Calculated properties

- Ni<sub>3</sub>SeO<sub>6</sub> [R3]: DFT (LDA) (remark: not the ground state) maximum local spin moment 1.511 μ_B
- HfZrSiGeO<sub>8</sub> [Cm]: MACE-MPA-0 (machine-learned potential) (remark: without LO-TO splitting) highest optical phonon frequency at Γ 775 cm⁻¹
- LiCuBi<sub>2</sub>S<sub>6</sub> [R3], ε<sub>biax</sub> = +1.2% in the (0001) plane: DFT (PBE) theoretical E<sub>g</sub> 0.00 eV
- SnSSe, 2D sheet, fixed WSSe cell: DFT (PBE) (remark: doubtful) work function 5.67 eV
- MgLa2TiO6 [P21/c], at 12 GPa: CHGNet 0.3.0 (machine-learned potential) volume per atom 11.6 Å³/atom; vs measured: MgLa2TiO6 (P21/c) at ambient pressure: volume 12.10 Å³/atom (diffraction)
- α-manganese arsenide: rSCAN net magnetization 1.82 μB per atom; vs measured: saturation moment per atom 1.7 μB (NiAs type, 0 K)
- copper gallium sulfide (CuGaS<sub>2</sub>) [P4/mmm]: CHGNet 0.3.0 (machine-learned potential) (remark: without LO-TO splitting) highest optical phonon frequency at Γ 243 cm⁻¹; vs measured: CuGaS2 (chalcopyrite, I-42d): highest zone-centre phonon 372 cm⁻¹ (Raman spectroscopy)
- cubic barium stannate, +1% strain along [001], no Poisson relaxation: DFT (r2SCAN) (remark: doubtful) hole effective mass m<sub>h</sub>* harmonically averaged over directions 1.040 m_0
- ScPb<sub>2</sub>TaSe<sub>6</sub> [Fm-3m]: DFT (r2SCAN) volume per atom 26.8 Å³/atom
- GeSi<sub>3</sub>C<sub>3</sub>Sn [P3m1], uniaxial strain ε = +1% along [1-100]: PBE+D3(BJ) volume per atom 14.0 Å³/atom
- ThBi2 [P4/nmm], at 2 GPa: PET-OMat-S (machine-learned potential) lowest zone-center optical phonon frequency (negative if imaginary) 39.65 cm⁻¹
- ZrAgZnC<sub>2</sub> [I-4m2]: DFT (PBEsol) volume per atom 18.4 Å³/atom
- Ga5P2AsSb2 [Cm]: SevenNet-0 (machine-learned potential) bulk modulus B 54 GPa
- NbSbCl [R3m]: optB88-vdW N(E) within ~0.2 eV of E<sub>F</sub> 0.567 states/eV per atom, avg. Fermi velocity v<sub>F</sub> 4.037 10⁵ m/s
- TaSi<sub>4</sub>C<sub>5</sub> [R3m]: GFN1-xTB (tight binding) elastic constant C<sub>33</sub> 381.8 GPa, elastic constant C<sub>44</sub> 69.48 GPa
- wurtzite mercury telluride: PET-MAD-S 1.6+D3(BJ) (machine-learned potential) volume per atom 34.9 Å³/atom; vs measured: HgTe (F-43m): volume 33.85 Å³/atom (diffraction)